First-principles data

[PET-MAD-S 1.6 (machine-learned potential)] Li-In-Ga compound Li2InGa4 (C2/m) (remark: doubtful: it relaxed to a cell whose proportions differ from the given one's by over 8%): shear modulus (Hill average) = 11.40 GPa, Young's modulus (Hill average) = 31.13 GPa, Poisson's ratio (Hill average) = 0.365, longitudinal speed of sound in a polycrystal = 3.205 km/s, transverse speed of sound in a polycrystal = 1.477 km/s, elastic Debye temperature = 187.3 K
[r2SCAN] scandium indium oxide Sc3InO (Pm-3m), uniaxial [111] strain of +0.5%: density of states within about 0.2 eV of the Fermi level = 0.664 states/eV per atom, energy relative to the unstrained cell = 0.213 meV/atom, uniaxial stress, positive in tension = 0.867 GPa
[r2SCAN+D4] silver aluminum sulfide AgAl2S4 (P-42m): energy of formation = -0.92 eV per atom
[PBEsol] Mo-Ga compound MoGa2 (P6222), biaxially strained by +0.75% in the (0001) plane: volume = 17.6 Å³ per atom
[LDA] NpB2 (P6/mmm): net moment = 0.00 μB per atom [measured: saturation moment per atom 0.1 μB (AlB2 type, approximate, magnetization)]
[PET-OMat-S (machine-learned potential)] barium gold arsenide BaAu2As2 (P21/m): bulk modulus = 68 GPa
[r2SCAN] rhenium tin sulfide Re2SnS6 (P3m1): density of states within about 0.2 eV of the Fermi level = 0.419 states/eV per atom
[HSE06] titanium molybdenum rhenium selenide TiMoReSe6 (P3m1) (remark: doubtful): spin polarisation near the Fermi level = 34.27 %
[PBEsol] cubic perovskite RbPbCl3: volume = 35.2 Å³ per atom
[HSE06] Mn2Ag2AsS6 (C2/c) (remark: doubtful: it includes the strain energy of another functional's geometry): energy of formation = -0.26 eV per atom
[HSE06+D3] Bi2Se2Te (R3m), biaxially strained by +2% in the (0001) plane: calculated band gap = 0.67 eV [measured: unstrained Bi2Se2Te (alloy, R-3m): band gap 0.25 eV (ARPES at 10-80 K)]
[PBEsol+DMFT] CaCoS2O8 (C2/m), +1% uniaxial strain along [100]: calculated band gap = 4.24 eV
[r2SCAN] Pt-Al compound Pt7Al (Fm-3m), ε = +3% along [111], all other strain components zero: energy relative to the unstrained cell = 13.92 meV/atom, uniaxial stress, positive in tension = 9.508 GPa
[r2SCAN+D3(BJ)] C2H6Zn (P21/c), at 1 GPa (remark: doubtful): hole mass (harmonic mean over directions) = 2.029 m_e
[MACE-MPA-0 (machine-learned potential)] magnesium iridium oxide Mg3IrO6 (R-3), biaxially strained by +2% in the (0001) plane: energy relative to the unstrained cell = 5.409 meV/atom, mean in-plane stress, positive in tension = 3.788 GPa
[LDA] Rh-Sn compound RhSn2 (Pnma), [001], [100] shear strain component = +3.6%: density of states within about 0.4 eV of the Fermi level = 0.484 states/eV per atom
[PBEsol] niobium tungsten silicide Nb6WSi (Pm-3): volume = 16.8 Å³ per atom
[PBEsol] Ge5C7 (Cm): volume = 11.1 Å³ per atom
[WC] Al3Te2Se2 (C2/m): volume = 23.5 Å³ per atom
[HISS] CoC4N2H4I2 (Cmmm): largest spin moment on one atom = 0.882 μB
[PBEsol] Pb2Ti4O9F2 (C2/m), biaxially strained by +2% in the (010) plane: volume = 12.7 Å³ per atom
[r2SCAN+rVV10] hafnium tin platinum selenide HfSnPt2Se8 (P2/m): mean electron mass = 0.36 electron masses
[MS-PBEl] hafnium nitride HfN (P63/mmc), ε = -2.25% along [0001], all other strain components zero: density of states within about 0.2 eV of the Fermi level = 0.230 states/eV per atom, energy relative to the unstrained cell = 11.37 meV/atom, uniaxial stress, positive in tension = -13.83 GPa
[PBEsol] magnesium cadmium mercury sulfide MgCd2Hg2S5 (R3m): mean electron mass = 0.07 electron masses